Computed values

At the r²SCAN level, rock-salt LaAs (Fm-3m) (remark: doubtful: so small a gap may close between the k-points) shows a calculated band gap Eg of 0.1 eV. According to WC, W₂NbCN₂ (Cm) ((001)-plane biaxial strain: +0.75%) has a mean density of states in a window of roughly ±0.2 eV centred on EF of 0.304 states/eV per atom. According to TPSS, ruthenium monosilicide (P6₃/mmc) has a mean atomic volume of 17 Å^3/atom. According to GGA-PBEsol, Mg₂SeTe (R3m) has a density ρ of 3.578 g/cm3, an average nearest-neighbour interatomic distance of 2.628 Å, a lattice parameter a of 4.370 Å, a cell length c of 21.48 Å and an avg. NN distance at the Mg site (4 neighbors) of 2.683 Å. At the PBEsol+D3 level, AlGaAs2 (P-4m2) (on the lattice of AlGaP2) shows a calculated band gap Eg of 1.1 eV. According to rigid-ion Morse (force field), Ti₂ZrBa₃O₉ (Cmm2) ((100)-plane biaxial strain: +1.6%) (remark: doubtful) has a strain energy Es of 7.171 meV atom⁻¹ and a mean in-plane stress (negative in compression) of 5.205 GPa. According to GGA-PBE, Pt₂Pb₃S₄Se (Cm) has a mean atomic volume of 23 Å^3/atom. According to r²SCAN, a 2D sheet of germanium diselenide (at the lattice parameters of HfSe₂) has an EA of 6.0 eV. In experiments on AlAs (F-43m), the electronic permittivity is 8.16 and the refractive index is 3.2 (zincblende, 298 K). According to PBE+D3, zinc-blende aluminum arsenide (F4̄3m) has an average electronic part of the relative permittivity of 9.356, a directionally averaged long-wavelength refractive index of 3.059 and a birefringence (ne − no) of 0.000. Experiment gives unstrained Ti6BSi2 (P-62m) a = 6.803, c = 3.337 Å (polycrystal, 295 K, X-ray diffraction). According to GGA-PBE, Ti6BSi2 (P-62m) (+1% biaxial strain in the (0001) plane) has a lattice parameter a of 6.856 Å, a cell length c of 3.288 Å, a density ρ of 4.394 g/cm3, an average nearest-neighbour interatomic distance of 2.511 Å, a shortest B–neighbor distance in the first coordination shell of 2.320 Å and a longest B bond length in the first coordination shell of 2.320 Å. At the mBJ level, GaInHgTe₄ (Ama2) shows a hole conductivity effective mass (directional harmonic mean) of 0.253 mₑ. Experimentally, unstrained ZrO2 (P42/nmc) has a volume of 11.13 Å³/atom (diffraction). At the GGA-PBE level, zirconia (P4₂/nmc) ((001)-plane biaxial strain: +2.4%) shows a mean atomic volume of 12 Å^3/atom.